DFT results

| Compound | Space group | System | measured | Method | Remark | Result |
|---|---|---|---|---|---|---|
| Ca2ThF6 | P63/mmc, No. 194 | - | - | DFT-r2SCAN | - | r2SCAN-calculated ε_inf 4.18 |
| CsNO3 | Pa-3, No. 205 | - | CsNO3 (P31): volume = 18.00 Å³/atom (diffraction) | DFT-PBEsol | - | mean atomic volume 18.0 A^3/atom |
| ZnP6ON10 | C2/m | - | - | DD-r2SCANH with spin-orbit coupling | - | DD-r²SCANH direct–fundamental gap difference E_g,dir − E_g 0.24 eV |
| YNi | Cmcm | - | - | DFT-r2SCAN | - | ΔE_f -0.37 eV per atom |
| KFe8Sc15S32 | R-3m, No. 166 | - | - | DFT-r2SCAN | the magnetic order is undecided | largest local moment 3.44 μ_B; net magnetization 0.00 T; FM stabilisation energy against the most favourable competing order -22 meV per magnetic atom |
| SrFeO3 | Pm-3m | - | - | DFT-HSE06 | - | mean atomic volume 11.2 A^3/atom |
| CoCuIn2Sn4 | C2/m, No. 12 | (021) facet, spin-paired calculation | - | DFT-r2SCAN | perhaps lowered by a distortion | γ_surf 0.57 J/m2 |
| CsY3Zr5N9 | P63mc, No. 186 | - | - | r2SCAN+rVV10 | - | bulk elastic modulus 179 GPa |
| Mg4Si7O18 | Cccm | - | - | DFT-HSE06 | - | computed direct band gap 5.63 eV |
| SrIrPb2 | Cmcm, No. 63 | - | - | rev-vdW-DF2 | - | net magnetic moment μ 0.00 μ_B/atom |
| Cu2ZnGeTeS3 | Cm | (010) surface | - | the study of adsorption in HSE06 (starting from r2SCAN's structures) | at this coverage | HSE06 ΔE_ads(H) 0.91 eV |
| La9Rh2Te7 | Immm, No. 71 | - | - | r2SCAN+rVV10 | - | ⟨γ⟩_Wulff 0.55 J/m2; largest {hkl} Wulff area fraction 59 %; flatness of the crystal's equilibrium form 1.4; elongation of the equilibrium crystal shape 1.01; degree of sphericity of the equilibrium crystal habit 0.80; formation energy at a particle size of 5 nm -1.401 eV per atom |